Formula & Symmetry & Case & Method & Result & measured \\
\hline
Mg$_{7}$S$_{5}$Se$_{2}$ & R-3m & under biaxial strain of -0.8% in the (0001) plane & HSE & calculated minimum direct band gap 3.850 eV; energy difference ΔE with respect to the unstrained lattice 1.283 meV/atom; average in-plane stress (tensile positive) -1.388 GPa & - \\
valentinite (diantimony trioxide) & - & - & HSE06@PBE & calculated minimum direct band gap 2.792 eV & optical gap 3.32 eV (taking the transition as direct, at an unstated temperature, by diffuse reflectance, on a powder) \\
ZnHg4Se2Te3 & I-4m2 & on the lattice of CdHg4Se2Te3 & B3LYP & calculated minimum direct band gap 0.242 eV & - \\
ordered In$_{0.125}$Ga$_{0.125}$Al$_{0.75}$P & Cm & - & GGA-PBEsol & calculated minimum direct band gap 1.500 eV & - \\